DFT results

r²SCAN gives CsAlO2 (No. 227) a volume of 16.8 Å³ per atom. Experimentally, CsAlO2 (Fd-3m) has a volume of 16.60 Å³/atom (diffraction).
r²SCAN predicts that AgCdInS3 (No. 4) has a volume of 24.9 Å³ per atom.